{"compound": "tungsten ditelluride", "system": "isolated sheet", "method": "RPBE", "E_vac − E_VBM [eV]": 4.59}
{"compound": "Br3ClCr2I2", "system": "isolated sheet, strained +0.5% along both in-plane axes", "method": "PBE", "magnetic moment per atom [μ_B/atom]": 0.75}
{"compound": "Al6FeMo", "space_group": "C2/m, monoclinic", "system": "ε_biax = +2.4% in the (100) plane", "method": "EAM (force field)", "remark": "doubtful: it relaxed to a cell whose proportions differ from the given one's by over 8%", "E_strained − E_unstrained [meV atom⁻¹]": 5.122, "mean in-plane normal stress in the tension-positive convention [GPa]": 1.922}
{"compound": "marcasite iron disulfide", "space_group": "Pnnm, orthorhombic", "system": "uniaxial strain ε = +1.6% along [001]", "method": "PBE", "volume [Å³/atom]": 13.7, "measured": "unstrained FeS2 (Pnnm): volume 13.61 Å³/atom (diffraction)"}
{"compound": "GaN3ScY", "space_group": "P3m1, trigonal", "system": "lattice parameters set to YScInN3 values", "method": "LDA", "computed bandgap [eV]": 0.82}
{"compound": "Al3P2As", "space_group": "P-3m1", "system": "+1% biaxial strain in the (0001) plane", "method": "PBEsol", "density of states within about 0.2 eV of the Fermi energy [states/eV per atom]": 0.314, "E_strained − E_unstrained [meV atom⁻¹]": 1.674, "mean in-plane normal stress in the tension-positive convention [GPa]": 1.529}
{"compound": "Li8NiSb3", "space_group": "P63/mcm", "method": "PBE", "magnetic moment per atom [μ_B/atom]": 0.00}
{"compound": "CrN6Ti3W2", "space_group": "P-6, hexagonal", "method": "MACE-MPA-0 (machine-learned potential)", "remark": "without LO-TO splitting", "highest Γ-point phonon frequency [cm^-1]": 541}
{"compound": "Al2NiRu", "space_group": "Cmmm, orthorhombic", "system": "uniaxial strain ε = +2% along [100]", "method": "PET-MAD-S 1.6 (machine-learned potential)", "E_strained − E_unstrained [meV atom⁻¹]": 4.000, "applied uniaxial stress (σ > 0 for tension) [GPa]": 5.018}
{"compound": "Ga2O4Pb", "space_group": "Cc, monoclinic", "method": "PBEsol", "computed bandgap [eV]": 3.44}
{"compound": "BaHfO6SrZr", "space_group": "F-43m, cubic", "method": "PBE", "remark": "doubtful: it includes the strain energy of another functional's geometry", "ΔEf [eV/atom]": -3.28}
{"compound": "cubic HfO2", "space_group": "Fm-3m", "method": "PBE", "hole effective mass mh* harmonically averaged over directions [m_e]": 0.716, "polycrystalline shear modulus in the Voigt-Reuss-Hill approximation [GPa]": 121.5, "aggregate Young's modulus Y (VRH) [GPa]": 314.5, "elastic tensor component C11 [GPa]": 585.6, "elastic tensor component C12 [GPa]": 89.40, "measured": "HfO2 (P21/c): shear modulus 109.2 GPa (powder, sonic resonance at room temperature); HfO2 (phase not stated): Young's modulus 220 GPa"}
{"compound": "InNbV2", "space_group": "Ama2, orthorhombic", "method": "revTPSS", "density of states within about 0.2 eV of the Fermi energy [states/eV per atom]": 1.255}
{"compound": "cubic perovskite strontium zirconate", "method": "r2SCAN", "ΔEf [eV/atom]": -3.60, "measured": "SrZrO3 (Pnma): formation enthalpy -3.6634 eV/atom (298 K)"}
{"compound": "BiO6Pb2Ta", "space_group": "Pmm2, orthorhombic", "method": "rev-vdW-DF2", "ΔEf [eV/atom]": -1.85}
{"compound": "S2Se2TaW", "space_group": "P3m1, trigonal", "system": "ε_biax = -4.5% in the (0001) plane", "method": "PBE+D3(BJ)", "density of states within about 0.2 eV of the Fermi energy [states/eV per atom]": 0.526, "E_strained − E_unstrained [meV atom⁻¹]": 67.24, "mean in-plane normal stress in the tension-positive convention [GPa]": -13.03}